1. HfZrS2Se2 (#164), As_S, 1 in 8: PET-OMAD-S+D3(BJ) (machine-learned potential) substitutional energy 2.64 eV
2. orthorhombic tridymite (SiO2) (#20), (110)-oriented surface, 4.4 Å film: revPBE (remark: doubtful: it includes the strain energy of another functional's geometry) E_surf 0.48 J m-2 [experiment: SiO2 (amorphous): mean surface energy = 0.27 J/m² (surface enthalpy)]
3. ZrTiS4 (P-3m1), neutral Ti vacancy, 24-atom cell: optB86b-vdW (remark: doubtful: the moment doesn't fit the electron count, so bands are partly filled on this k-mesh) total magnetic moment per cell 0.994 μB, largest local spin magnetic moment μ_spin 0.108 μB
4. MgIn2HfO6 (#164): HSE06@PBE calculated smallest direct gap 2.981 eV
5. BiSbSeTe2 (#6): PBE+D3(BJ) (remark: doubtful: the gap is so narrow that the bands may be inverted) electron band mass 0.14 mₑ
6. ordered Sn0.5Ge0.5O, nanosheet: DFT-HSE06 electron affinity χ 2.59 eV
7. ordered Ga0.8Al0.2P (#82): DFT-PBE E_f -0.46 eV/atom
8. LiFeAs, film with its surfaces parallel to the (100) planes, about 8 Å thick, with Na for the outermost Li: DFT-PBE mean nearest-neighbour (NN) spacing 2.444 Å, geometric thickness (center to center of the outermost atoms) 6.972 Å, nearest-neighbour separation between a substitutional atom and the host film 2.928 Å
9. ordered CdS0.75Se0.25 (#25), v_Se⁰, 32-atom cell: HSE06@PBE calculated widest gap in the density of states around EF 1.861 eV, calculated energy separation between the highest filled and lowest empty states 1.861 eV
10. CdCl2-type NiI2: DFT (LDA) (remark: not the ground state) largest local spin magnetic moment μ_spin 1.152 μB [experiment: ordered moment = 1.6 μB (for Ni, 4.2 K, neutron diffraction)]
11. ordered InP0.5As0.5 (#160), (11-20)-oriented surface, 8.6 Å film: DFT-PBEsol VBM depth below vacuum 5.10 eV
12. MgSnO3 (#155): MACE-MPA-0 (machine-learned potential) E_f -2.23 eV/atom